Calculated properties

molybdenum cobalt nickel silicide (Mo<sub>2</sub>Co<sub>2</sub>NiSi<sub>4</sub>) (space group P3m1, trigonal) by MS2 (remark: doubtful: it includes the strain energy of another functional's geometry) → E<sub>f</sub> -0.05 eV atom⁻¹
molybdenum aluminum silicide (Mo<sub>6</sub>AlSi) (space group Pm-3, cubic) by SCAN (remark: doubtful: it includes the strain energy of another functional's geometry) → E<sub>f</sub> -0.28 eV atom⁻¹
palladium germanide (PdGe) (space group P2<sub>1</sub>3, cubic) by DFT-PBEsol → E<sub>f</sub> -0.40 eV atom⁻¹
ordered Sn<sub>0.25</sub>Ge<sub>0.75</sub>Se (space group C2/m, monoclinic) by DFT-PBEsol → E<sub>f</sub> -0.29 eV atom⁻¹
GaVCSn (space group P3m1) by revPBE (remark: doubtful: it includes the strain energy of another functional's geometry) → E<sub>f</sub> 0.47 eV atom⁻¹
C54 Si<sub>2</sub>Ti (space group Fddd, orthorhombic) by PET-MAD-S 1.6 (machine-learned potential) → E<sub>f</sub> -0.53 eV atom⁻¹; vs experiment: formation enthalpy -170.9 kJ/mol, or -0.5904 eV/atom (powder, high-temperature calorimetry)
LiS (space group P-62m) by PET-OMat-S (machine-learned potential) → E<sub>f</sub> -0.92 eV atom⁻¹
BiSb<sub>3</sub>SeTe<sub>5</sub> (space group R3m, rhombohedral) by r2SCAN+D4 (remark: doubtful: it includes the strain energy of another functional's geometry) → E<sub>f</sub> -0.17 eV atom⁻¹